DFT results

formula	symmetry	system	functional	remark	result	measured
MgSr2Te3	P-3m1	P3m1-type order, 17% pairs of dissimilar atoms	AM05	-	theoretical bandgap 1.30 eV	-
GaHg2NaS4	Ama2	-	PET-OMat-S (machine-learned potential)	-	Hill-averaged shear modulus G_H 12.14 GPa; Young's modulus E in the Hill approximation 33.32 GPa; maximum phonon frequency at Γ (simulation cell) 361.5 cm-1; ΔE relative to the I-42m configuration 33.42 meV atom⁻¹; Poisson's ratio (Hill) 0.372; speed of sound (longitudinal, polycrystalline) 3.433 km/s	-
Hf3Co4Ge4	Immm	-	PBEsol	-	K_0 187 GPa	-
AlAsIn5P5	P3m1	-	r²SCAN	-	mass per unit volume 4.555 g/cm³; mean nearest-neighbor separation 2.514 Å; lattice constant a 4.145 Å; lattice parameter c 20.35 Å; average nearest-neighbor distance at the 4-coordinate As site 2.599 Å	-
ordered PbZr0.5Ti0.5O3	P4/mmm	-	PBEsol	-	lowest photon energy hν with α ≥ 10 μm⁻¹ 2.973 eV; reflectance (589 nm) 26.43 %; n at 589 nm 3.116; extinction coefficient k at 589 nm 0.007; n at 193 nm 2.286; extinction coefficient k at 193 nm 1.986	PbZr0.5Ti0.5O3 (alloy, P4mm): refractive index = 2.54 (film, ellipsometry at 633 nm)
C14H4S12	P2_1	-2.4% uniaxial deformation along [100], cell otherwise fixed	PET-MAD-S 1.6+D3(BJ) (machine-learned potential)	-	ΔE vs. the undeformed cell 0.751 meV atom⁻¹; tension-positive uniaxial stress -0.704 GPa	-
AsCsNa2O4	I-42m	-	PET-MAD-S 1.6 (machine-learned potential)	-	cell volume per atom 16.6 Å^3/atom	-
CoIrSi2Sr2	P-4m2	-	SevenNet-0 (machine-learned potential)	doubtful: it relaxed to a cell whose proportions differ from the given one's by over 8%	cell volume per atom 22.5 Å^3/atom	-
CMgZn	P4_222	-	HSE06	-	median of the optical transition energies 5.342 eV; ΔE relative to the F-43m configuration 72.39 meV atom⁻¹	-
CTi6Zn2	Fm-3m	-	r²SCAN	-	mass per unit volume 5.235 g/cm³; mean nearest-neighbor separation 2.251 Å; lattice constant a 8.171 Å; average nearest-neighbor distance at the 12-coordinate Zn site 2.889 Å	-
Cl4In2Sn	C2/m	-	PBEsol	doubtful	harmonic mean of the directional hole effective masses 1.185 m₀	-
AlCu2Rh2Ti3	Pmm2	(001) in-plane biaxial strain of +1.6%	r²SCAN	-	near-Fermi-level density of states (DOS, window half-width ≈ 0.2 eV) 0.847 states/eV per atom; ΔE vs. the undeformed cell 1.743 meV atom⁻¹; mean in-plane stress σ_∥ (positive = tensile) 1.381 GPa	-
Fe7Ni	Pmmm	-	r2SCAN+rVV10	-	net spin moment 2.48 μB per atom	-
CaTiSe3	Pm-3m	-	HSE06	doubtful: it includes the strain energy of another functional's geometry	formation energy from the elements -1.26 eV/atom	-
Al2Co4MoTa	P4/mmm	(001) in-plane biaxial strain of -1.5%	PBEsol	-	cell volume per atom 12.4 Å^3/atom	-
Al5GePd3Ru3	Cmm2	-	AM05	-	near-Fermi-level density of states (DOS, window half-width ≈ 0.4 eV) 0.260 states/eV per atom	-
PdAl2	Fm-3m	at 16 GPa	LDA	-	near-Fermi-level density of states (DOS, window half-width ≈ 0.2 eV) 0.356 states/eV per atom; mean carrier speed at the Fermi energy 10.92 10⁵ m/s	-
CaCu2O3	Pmmn	-	optB88-vdW	-	theoretical bandgap 0.00 eV	-
Ag2CdSe3SiTe	Cm	at 1 GPa	r²SCAN	-	harmonic mean of the directional hole effective masses 0.807 m₀	-
Cu15Pt	P-6m2	-	r²SCAN	-	formation energy from the elements -0.02 eV/atom	-
As2Be	C2/c	at 12 GPa	TM	-	cell volume per atom 16.5 Å^3/atom	-
ordered ZnGa0.5Al0.5	C2/m	-	PBEsol	-	lowest Γ-point phonon frequency excluding acoustic modes (imaginary reported as negative) 72.74 cm-1	-
Br5Cu3K2	C2/m	-	WC	-	theoretical lowest direct band-gap energy E_dir 1.631 eV	-
AlHf2N5TiW	Imm2	-2% uniaxial strain parallel to [010]	r²SCAN	-	near-Fermi-level density of states (DOS, window half-width ≈ 0.2 eV) 0.354 states/eV per atom; ΔE vs. the undeformed cell 7.466 meV atom⁻¹; tension-positive uniaxial stress -12.00 GPa	-